Calculated properties

At the PBEsol level, tetragonal BaPbTi₂O₆ (P4/mmm) ((001)-plane biaxial strain: -0.75%) shows a cell parameter a of 3.922 angstrom, a c-axis length of 7.936 angstrom, a density of 7.296 g/cm^3, a mean nearest-neighbour distance of 2.127 angstrom, a d_min(Ti–first shell) of 1.956 angstrom and a distance from Ti to its farthest first-shell neighbor of 2.012 angstrom.
At the r2SCAN level, monoclinic HfZr₂TiO₈ (P2/m) ((001)-plane biaxial strain: +1%) shows a cell parameter a of 4.832 angstrom, a cell parameter along the b axis of 3.217 angstrom, a c-axis length of 9.459 angstrom, a density of 6.062 g/cm^3, a mean nearest-neighbour distance of 2.044 angstrom and a d_min(Hf–first shell) of 2.089 angstrom.
According to PBE, orthorhombic Lu₂MnCrC₄ (Pmmn) has a cell parameter a of 3.369 angstrom, a cell parameter along the b axis of 9.222 angstrom and a c-axis length of 5.799 angstrom.
According to r2SCAN, orthorhombic Pb₃ZrSn₂O₉ (Pmm2) ((001)-plane biaxial strain: +1%) has a cell parameter a of 4.149 angstrom, a cell parameter along the b axis of 12.40 angstrom, a c-axis length of 4.139 angstrom, a density of 8.535 g/cm^3, a mean nearest-neighbour distance of 2.139 angstrom and a d_min(O–first shell) of 1.975 angstrom.
According to PBEsol, NbTi2MoN4 (P4/mmm) (at 8 GPa) has a cell parameter a of 3.004 angstrom, a c-axis length of 8.469 angstrom, a density of 7.402 g/cm^3, a mean nearest-neighbour distance of 2.100 angstrom, a d_min(Ti–first shell) of 2.072 angstrom and a distance from Ti to its farthest first-shell neighbor of 2.163 angstrom.
According to PBE, rhombohedral Zn₄S₃Se (R3̄m) (pressure: 1.5 GPa) has a cell parameter a of 3.626 angstrom, a c-axis length of 35.85 angstrom, a density of 5.329 g/cm^3, a mean nearest-neighbour distance of 2.552 angstrom and a ⟨dNN⟩ (Zn site, 6-fold coordination) of 2.572 angstrom.
According to PBE+U, Rb3Co2F7 (Fmm2) has a cell parameter a of 5.941 angstrom, a cell parameter along the b axis of 22.27 angstrom and a c-axis length of 5.938 angstrom.
At the PBE level, hexagonal Li₄InGe (P6̄m2) shows a cell parameter a of 4.617 angstrom, a c-axis length of 5.612 angstrom, a density of 3.449 g/cm^3 and a mean nearest-neighbour distance of 2.649 angstrom.
At the r2SCAN level, orthorhombic PdNiGe₂ (Pmn2₁) shows a cell parameter a of 3.523 angstrom, a cell parameter along the b axis of 5.553 angstrom, a c-axis length of 6.056 angstrom, a density of 8.700 g/cm^3, a mean nearest-neighbour distance of 2.413 angstrom and a d_min(Pd–first shell) of 2.402 angstrom.
At the PBE level, trigonal NaFe₂O₃ (P3̄m1) (-0.75% uniaxial deformation along [11̄00]) (remark: not the ground state) shows a cell parameter a of 3.054 angstrom, a c-axis length of 7.902 angstrom, a density of 4.729 g/cm^3, a mean nearest-neighbour distance of 2.127 angstrom, a d_min(Na–first shell) of 2.394 angstrom and a distance from Na to its farthest first-shell neighbor of 2.401 angstrom. Experiment gives unstrained NaFe2O3 (P-3m1) a = 3.047, c = 7.778 Å (diffraction).
According to PBEsol, orthorhombic Sn₂GeSiO₈ (Cmm2) has a cell parameter a of 6.407 angstrom, a cell parameter along the b axis of 6.422 angstrom, a c-axis length of 6.027 angstrom, a density of 6.242 g/cm^3 and a mean nearest-neighbour distance of 1.874 angstrom.
According to PBE, monoclinic AuFeV₂O₇ (C2) has a cell parameter a of 7.270 angstrom, a cell parameter along the b axis of 8.253 angstrom, a c-axis length of 5.097 angstrom, a density of 5.285 g/cm^3, a mean nearest-neighbour distance of 1.784 angstrom and a β (conventional cell) of 106.5 degrees.